C₄H₂O₄Pb [P2₁/c] by r²SCAN+rVV10 -> volume 11.6 Å³ per atom; vs observed: volume = 12.17 Å³/atom (293 K, diffraction)
YFe₂Co [R3̄m] by r2SCAN -> mean Bader basin volume (Y) 15.0 Å³, mean Bader basin volume (Fe) 15.6 Å³, mean Bader basin volume (Co) 15.7 Å³